Li3MnCl6 [P2_1/c] | r2SCAN+U | volume per atom 20.3 Å^3/atom
RbLiNbCl6 [P-31c] | r2SCAN+rVV10 | volume per atom 28.6 Å^3/atom
ScRuRhGa [Pmmm] | r2SCAN | volume per atom 14.7 Å^3/atom
BaCaPb [Pnma] | r2SCAN | volume per atom 38.9 Å^3/atom
RbCoF3 [Cmcm] | r2SCAN+U | volume per atom 14.6 Å^3/atom
K6NbAs4 [P6_3mc] | r2SCAN+rVV10 | volume per atom 34.2 Å^3/atom
manganese(II) sulfite (MnSO3) [P2_1/c] | r2SCAN+U | volume per atom 13.5 Å^3/atom; vs measured: volume = 13.38 Å³/atom (diffraction)
Li3Zn(CO3)(PO4) [P2_1] | r2SCAN | volume per atom 10.2 Å^3/atom
HgBiAs [Cmcm] | r2SCAN+rVV10 | volume per atom 26.4 Å^3/atom
AgZn [Cm] | r2SCAN | volume per atom 15.6 Å^3/atom; vs measured: AgZn (Pm-3m): volume = 15.72 Å³/atom (diffraction)
KAgHfSe2S [P2_1/m] | r2SCAN+rVV10 | volume per atom 24.3 Å^3/atom
V3CrNi12 [P4/mmm] | r2SCAN | volume per atom 11.0 Å^3/atom
ScPt4ZnGa2 [P4/mmm] | r2SCAN | volume per atom 15.3 Å^3/atom
SrNi2GeN [Cmcm] | r2SCAN | volume per atom 14.7 Å^3/atom
Bi2CoPtO8 [Cmmm] | r2SCAN+U | volume per atom 12.2 Å^3/atom
Cs3Al2F9 [P6_3/mmc] | r2SCAN | volume per atom 17.5 Å^3/atom; vs measured: volume = 17.80 Å³/atom (295 K, diffraction)